Simulation summary

When Ag2As2S3Te3 (space group Cm) is calculated with LAK, the DOS near EF (about ±0.2 eV) is 0.345 states/eV per atom.
We ran GLLB-SC on KSrCO3F (space group P-6m2) (remark: doubtful) and found that its harmonic mean of the directional hole effective masses is 1.925 m₀.
When a 2D slab of ordered Cd0.5Hg0.5Br2 (uniaxially strained in-plane by +3.2%, normal to a shortest lattice vector, remaining dimensions unchanged) is calculated with HSE06@PBE, the conduction band minimum below the vacuum level is 4.7 eV.
We ran PBE+D3(BJ) on P-gold(I) bromide (biaxial ε∥ = +1.2%, (001) plane) and found that its harmonic mean of the directional hole effective masses is 0.675 m₀, its strain-induced change in total energy is 0.569 meV atom⁻¹ and its average in-plane normal stress (+ tensile, − compressive) is 0.284 GPa.
When CeNi4Si (space group Cmmm) is calculated with PBE, the maximum distance from Ce to its first-shell neighbors is 3.241 angstrom.
We ran r²SCAN on a 2D slab of Mn2PAsS6 and found that its largest on-site spin moment is 3.608 μ_B.
When fluorite titanium dioxide (at p = 7.5 GPa) is calculated with Buckingham (force field), the average volume per atom is 9 Å³ per atom. In the lab, TiO2 (P42/mnm) at ambient pressure shows a volume of 10.39 Å³/atom (diffraction).
When NaAgH2O2 (space group Pma2) (biaxial ε∥ = +2.4%, (010) plane) is calculated with PBEsol, the maximum distance from O to its first-shell neighbors is 0.988 angstrom and the strain perpendicular to the (010) plane is -1.772 %.